## ordered KCuSe₀.₂₅S₀.₇₅ [Imm2, no. 44]
LDA results
remark: doubtful: it includes the strain energy of another functional's geometry
energy of mixing from KCuSe and KCuS in the P63/mmc structure: 4.583 meV/atom

## TaTi₂Mo₉ [Immm, no. 71]
PET-OMat-S (machine-learned potential) results
formation energy: -0.13 eV/atom

## ordered CaHf₀.₅Zr₀.₅Sb₀.₅P₁.₅ [Pm, no. 6], at 4 GPa
HSE06 results
volume: 21.7 Å³/atom

## ordered HgS₀.₈Te₀.₂ [I4̄, no. 82]
PBEsol results
lowest optical phonon at the zone centre (negative if imaginary): 24.70 cm⁻¹
mean lattice thermal conductivity at 300 K: 0.829 W/(m K)
lattice thermal conductivity across the c axis at 300 K: 0.845 W/(m K)
lattice thermal conductivity along the c axis at 300 K: 0.797 W/(m K)
mean lattice thermal conductivity at 300 K with a single isotope of each element: 0.830 W/(m K)

## ordered Cs₀.₂₅Rb₀.₇₅O [C2, no. 5]
MACE-MPA-0 (machine-learned potential) results
volume: 24.8 Å³/atom

## hexagonal CdS, -1.5% uniaxial strain along [1-100]
HSE06 results
mean transverse strain: 0.528 %

## ZrPt₂S₂Se₄ [P3m1, no. 156]
rVV10 results
bulk modulus: 46 GPa

## Ca₂MgTeS₂ [C2/c, no. 15]
EV93 results
mean electronic relative permittivity: 5.463
long-wavelength refractive index (mean over directions): 2.337

## ordered In₀.₆Al₀.₄P₀.₆Sb₀.₄ [R3m, no. 160]
PET-OMat-S+D3(BJ) (machine-learned potential) results
shear modulus (Hill average): 26.51 GPa
Young's modulus (Hill average): 68.95 GPa
elastic constant C11: 94.76 GPa
elastic constant C12: 39.34 GPa
elastic constant C13: 34.44 GPa
elastic constant C33: 113.3 GPa

## IrAgCu₃ [Cm, no. 8], +3.6% biaxial strain in the (001) plane
r²SCAN results
density of states within about 0.2 eV of the Fermi level: 0.575 states/eV per atom
energy relative to the unstrained cell: 34.22 meV/atom
mean in-plane stress, positive in tension: 10.28 GPa

## ordered Zn₀.₂₅Cd₀.₇₅Te₀.₇₅Se₀.₂₅ [R3m, no. 160]
PBEsol results
electron effective mass: 0.06 m_e

## Ir₂NiSi₆ [P3̄m1, no. 164], on the lattice of Co2NiSi6
rSCAN results
density of states within about 0.2 eV of the Fermi level: 0.183 states/eV per atom

## perovskite KZnF₃ [Pm3̄m, no. 221], +3% biaxial strain in the (001) plane
r²SCAN results
energy relative to the unstrained cell: 9.996 meV/atom
mean in-plane stress, positive in tension: 4.134 GPa

## KPd₂H [Fd3̄m, no. 227]
mBEEF results
volume: 17.3 Å³/atom

## NaRhBr6 [R-3]
WC results
volume: 26.5 Å³/atom

## Ta₄Cr₃ [P6/mmm, no. 191], +1.2% uniaxial strain along [0001]
PET-OMat-S (machine-learned potential) results
remark: without LO-TO splitting
highest zone-center phonon: 316 cm-1

## MnNi [Pmma, no. 51], on the lattice of MnPt
LDA results
magnetic moment: 0.00 μB/atom

## YScInGa [F4̄3m, no. 216]
SOGGA results
remark: without LO-TO splitting
highest zone-center phonon: 188 cm-1

## Mo3Au2 [I4/mmm]
HSE06 results
lowest optical phonon at the zone centre (negative if imaginary): 102.4 cm⁻¹

## ordered CdSi₁.₅Ge₀.₅O₅ [P1̄, no. 2]
HSE06 results
computed smallest direct gap: 4.987 eV

## HfTa3CN3 [Pm-3m], on the lattice of HfZr3CN3
HSEsol results
density of states within about 0.2 eV of the Fermi level: 0.365 states/eV per atom

## NaLi3Sr2Se4 [Cm]
r²SCAN results
static dielectric constant: 9.3

## WHfMoO6 [P1]
r²SCANh results
remark: not the ground state
magnetic moment: 0.22 μB/atom

## 3R-MoS₂
PBEsol+DMFT results
largest lasting moment of a d shell in the paramagnet: 0.000 μB
largest instantaneous moment of a d shell: 1.718 μB

## ordered Si₀.₅Ge₀.₅ [Imm2, no. 44]
r²SCAN results
longest distance from Ge to its first shell of neighbours: 2.487 Å

## Ag3TaSe2Te2 [Cmm2]
WC results
computed band gap: 1.30 eV

## NbRhCu₄ [F4̄3m, no. 216]
HSE12 results
computed band gap: 0.00 eV

## CuAgCdSiSe₂Te₂ [P1, no. 1]
PBEsol0 results
transverse speed of sound in a polycrystal: 1.896 km/s
elastic Debye temperature: 214.3 K

## YSF [P6̄m2, no. 187]
r²SCAN results
formation energy: -3.32 eV/atom

## SnSi₅C₆ [C222, no. 21]
r²SCAN results
remark: without LO-TO splitting
highest zone-center phonon: 854 cm-1

## Rb₂KAlF₆ [P3̄m1, no. 164]
HSE06 results
computed band gap: 7.38 eV

## TaGe2 [I4/mcm]
TPSS results
volume: 18.0 Å³/atom
measured: TaGe2 (P6222): volume = 15.79 Å³/atom (diffraction)